## BaTa₂O₆ (barium metatantalate) [C2/m, No. 12]
GGA-PBEsol results
calculated band-gap energy: 3.9 eV
experimental value: BaTa2O6 (orthorhombic): band gap 4.1 eV

## ordered Ba₀.₅Sr₀.₅Al [Cmcm, No. 63], (110) facet, d_slab = 4.4 Å
MS1 results
mean density of states in a window of roughly ±0.2 eV centred on E_F: 0.711 states/eV per atom

## BaYIn2 [P4/mmm], (110) surface, 13.8 Å film
r2SCAN+SOC results
mean density of states in a window of roughly ±0.2 eV centred on E_F: 0.723 states/eV per atom

## Cr2CoB2 [P4/mbm]
GGA-PBEsol results
lowest zone-center optical phonon frequency (negative if imaginary): 212.9 cm^-1

## SnV₂ZrSe₈ [C2, No. 5], two-dimensional crystal, 1 layer thick
r²SCAN results
magnetic moment per atom: 0.2 μB/atom

## SnCa₂Se₄ [Pbam, No. 55], (010) facet, d_slab = 5.8 Å
PBEsol+D3 results
calculated band-gap energy: 0.9 eV

## Cd₃Mg₂Se₂Te₃ [Cm, No. 8], (010) facet, d_slab = 4.5 Å
BEEF-vdW results
remark: doubtful: it includes the strain energy of another functional's geometry
specific surface energy: 0.3 J/m2

## CrN (chromium nitride) [I4/m, No. 87]
GGA-PBEsol results
mean atomic volume: 11 Å^3/atom
experimental value: CrN (Fm-3m): volume 8.92 Å³/atom (diffraction)

## Pd₂Ta₃ [I4/mmm, No. 139], neutral Ta vacancy (V_Ta) (next to 5 Pd and 9 Ta), Pd-rich environment, 25 atoms per supercell
LDA results
remark: doubtful: it includes the strain energy of another functional's geometry
E_form: 3.3 eV

## Al₂AgV [P4/mmm, No. 123], (110) facet, d_slab = 5.8 Å
vdW-DF-C09 results
remark: doubtful
mean density of states in a window of roughly ±0.2 eV centred on E_F: 0.617 states/eV per atom
electron spin polarization in an energy window around E_F: -39.63 %
highest spin moment of any atom: 1.329 μ_B

## Ga₃Cd₂ZnV [C2/m, No. 12]
r²SCAN results
calculated band-gap energy: 0.0 eV

## SnCa₃F₂ [Cmcm, No. 63], neutral Sn vacancy (V_Sn), 24 atoms per supercell
HSE results
remark: doubtful: the moment doesn't fit the electron count, so bands are partly filled on this k-mesh
calculated maximum bandgap in the neighbourhood of the Fermi energy: 0.392 eV
calculated electronic gap between occupied and empty levels: 0.000 eV
total spin magnetic moment of the cell: 1 μ_B
highest spin moment of any atom: 0.033 μ_B

## AuCa₆Sb₂ [P6̄2m, No. 189]
GGA-PBEsol results
lowest zone-center optical phonon frequency (negative if imaginary): 63.87 cm^-1

## marcasite-type nickel diselenide [Pnnm, No. 58], (001) facet, d_slab = 5.4 Å
r²SCAN results
work function Φ: 4.9 eV

## Zn₄AuPtLa₂ [Amm2, No. 38], Cu at the Pt position (Cu_Pt), 1-in-4 replacement
HSE results
ΔE_sub: 1.9 eV

## Al₂W₃Zr₃C₄ [P3̄m1, No. 164], vanadium at the Zr position (6-fold site), 1-in-12 replacement
GGA-PBEsol results
mean density of states in a window of roughly ±0.4 eV centred on E_F: 0.382 states/eV per atom